H2BPO5 in P1 was studied in HSE06, where its theoretical minimum direct band gap equals 8.84 eV.

Sr3SiO in Pnma was studied in HSE06, where its theoretical minimum direct band gap equals 0.77 eV, its bandgap calculated with spin–orbit coupling (SOC) equals 0.76 eV, its D_calc equals 3.98 g/cm³ and its E_compound − E_competing phases equals -13 meV per atom. Measurements on Sr3SiO (Pnma) find a band gap of 0.84 eV (powder, diffuse reflectance).

Within HSE06, tetragonal PdCs2Si5S12 in I4/mcm is found to have a theoretical minimum direct band gap of 3.23 eV.

Within HSE06, rhombohedral TaAlCd2O6 in R3 is found to have a theoretical minimum direct band gap of 4.68 eV.

HfZr3Sn4O12 in Pc was studied in r2SCAN, where its theoretical minimum direct band gap equals 1.51 eV.

triclinic Ag2Te4O11 in P-1 was studied in r2SCANh, where its theoretical minimum direct band gap equals 2.93 eV, its D_calc equals 6.72 g/cm³ and its E_compound − E_competing phases equals -1 meV per atom.

PrAlO3 in I4/mcm was studied in HSE06 (remark: 4f levels left out), where its theoretical minimum direct band gap equals 4.64 eV and its bandgap calculated with spin–orbit coupling (SOC) equals 4.63 eV.

NbPo2 in P63/mmc was studied in HSE06, where its theoretical minimum direct band gap equals 0.80 eV.

tetragonal Ga2BeSi2O8 in I41/acd was studied in HSE06, where its theoretical minimum direct band gap equals 6.45 eV.

Within HSE06, trigonal GaAgY2O5 in P31m is found to have a theoretical minimum direct band gap of 3.84 eV.

Within HSE06, cubic ScY3O6 in Ia-3 is found to have a theoretical minimum direct band gap of 5.37 eV.

Within HSE06, YAl3C3 in P63/mmc is found to have a theoretical minimum direct band gap of 1.71 eV.

Within HSE06, monoclinic TaHfO3N in P21/c is found to have a theoretical minimum direct band gap of 3.65 eV, a D_calc of 10.55 g/cm³ and an E_compound − E_competing phases of 3 meV per atom. In the lab, Ta0.5Hf0.5N0.5O1.5 (alloy, P21/c) shows a smallest direct gap of 2.66 eV (diffuse reflectance).

orthorhombic ordered Hf1.5Ti0.5ON2 in Ibca was studied in HSE06, where its theoretical minimum direct band gap equals 2.74 eV and its bandgap calculated with spin–orbit coupling (SOC) equals 2.64 eV.

Within HSE06, β-MnSe is found to have a theoretical minimum direct band gap of 3.22 eV. When MnSe (F-43m) is measured, the band gap is 3.4 eV (film).

Within HSE06, orthorhombic NbRb3TeS3 in Pmc21 is found to have a theoretical minimum direct band gap of 2.03 eV.

Within HSE06+D3, monoclinic K2SeS4 in C2 is found to have a theoretical minimum direct band gap of 2.61 eV, a bandgap calculated with spin–orbit coupling (SOC) of 2.58 eV, a D_calc of 2.28 g/cm³ and an E_compound − E_competing phases of 79 meV per atom.

monoclinic TiLaBaN3 in C2/c was studied in HSE06, where its theoretical minimum direct band gap equals 2.68 eV and its bandgap calculated with spin–orbit coupling (SOC) equals 2.66 eV.

Within HSE06, orthorhombic TaO5As in Pnma is found to have a theoretical minimum direct band gap of 4.74 eV.

GeTe2 in I-42d was studied in HSE06, where its theoretical minimum direct band gap equals 1.59 eV and its bandgap calculated with spin–orbit coupling (SOC) equals 0.58 eV. In experiments on GeTe2 (phase not stated), the optical gap is 0.84 eV (film, annealed at 80 °C, partly crystallised, Tauc plot).

triclinic Al22Zn7O40 in P1 was studied in HSE06, where its theoretical minimum direct band gap equals 5.84 eV.

Within HSE06, tetragonal ScBiO4 in P4/m is found to have a theoretical minimum direct band gap of 2.47 eV.

orthorhombic SnZr2O5 in Pca21 was studied in HSE06, where its theoretical minimum direct band gap equals 3.26 eV, its bandgap calculated with spin–orbit coupling (SOC) equals 3.06 eV, its D_calc equals 6.12 g/cm³ and its E_compound − E_competing phases equals 44 meV per atom.

SbSe2 in C2/m was studied in r2SCAN+rVV10, where its theoretical minimum direct band gap equals 0.44 eV.